Simulation summary

InTaO4 (Pnc2) by r2SCAN meta-GGA -> calculated band gap 4.05 eV
Ti5C4O (R-3m) by r2SCAN meta-GGA -> calculated band gap 0.00 eV
mixed-valence perovskite CsAuI3 by r2SCAN+rVV10 -> calculated band gap 0.54 eV [experimental value: band gap = 1.31 eV]
BaY2CuO5 (Pnma, no. 62) by r2SCAN meta-GGA -> calculated band gap 1.61 eV
BaCuCoF6 (C2, no. 5) by r2SCAN+U -> calculated band gap 1.59 eV
BaRu3O9 (P2_1/m, no. 11) by r2SCAN meta-GGA -> calculated band gap 0.00 eV
Bi2OF4 (C2/c) by r2SCAN+rVV10 -> calculated band gap 4.87 eV
Nb3Cl8 (P-3m1, no. 164) by r2SCAN+rVV10 -> calculated band gap 0.50 eV [experimental value: optical gap = 1.12 eV (100 nm, optical absorption peak)]
BaP10 (Cmc2_1, no. 36) by r2SCAN meta-GGA -> calculated band gap 1.47 eV
GdNi2O4 (Fd-3m) by r2SCAN meta-GGA -> calculated band gap 0.00 eV
Bi2NiO6 (Pnnm, no. 58) by r2SCAN+U -> calculated band gap 0.23 eV
Bi2AsS2 (C2/m, no. 12) by r2SCAN+rVV10 -> calculated band gap 0.45 eV
Hf4BN3 (Pm-3m, no. 221) by r2SCAN meta-GGA -> calculated band gap 0.00 eV
CrBr3 (R-3) by r2SCAN+U+rVV10 -> calculated band gap 2.09 eV [experimental value: optical gap = 1.48 eV (1.6 K, photoluminescence)]
InTe2O5F (C222_1, no. 20) by r2SCAN meta-GGA -> calculated band gap 3.83 eV
ordered Sr0.5Ca0.5FeAsF (P4mm, no. 99) by r2SCAN meta-GGA -> calculated band gap 0.43 eV
ordered Mg0.5Zn0.5Te (P3m1, no. 156) by r2SCAN+rVV10 -> calculated band gap 1.84 eV
AlNbO4 (Pbcn, no. 60) by r2SCAN meta-GGA -> calculated band gap 3.20 eV
PbSO4 (Pnma, no. 62) by r2SCAN+rVV10 -> calculated band gap 4.95 eV
HgMoO4 (C2/c, no. 15) by r2SCAN meta-GGA -> calculated band gap 2.58 eV
Ta4CN (C2/m, no. 12) by r2SCAN meta-GGA -> calculated band gap 0.00 eV
ScInS3 (P2_1/m, no. 11) by r2SCAN+rVV10 -> calculated band gap 2.04 eV
SrNi2P4 (Fddd) by r2SCAN meta-GGA -> calculated band gap 0.00 eV
Zr5Ge4 (P4_12_12, no. 92) by r2SCAN meta-GGA -> calculated band gap 0.00 eV